Computed values

Task: estimate the r²SCAN+U ΔSCF, scaled to measurement result for Ca2Si5N8 [Cc].
Answer: estimated lowest 4f→5d absorption energy of Ce³⁺ 3.03 eV

Task: estimate the PBEsol ΔSCF, scaled to measurement result for CaK2H4 [I4/mmm].
Answer: estimated lowest 4f→5d absorption energy of Ce³⁺ 1.85 eV

Task: estimate the PBEsol ΔSCF, scaled to measurement result for BaKPS4 [Pnma].
Answer: estimated lowest 4f→5d absorption energy of Ce³⁺ 3.58 eV

Task: estimate the PBEsol ΔSCF, scaled to measurement result for LaHBrF [R-3m].
Answer: estimated lowest 4f→5d absorption energy of Ce³⁺ 4.17 eV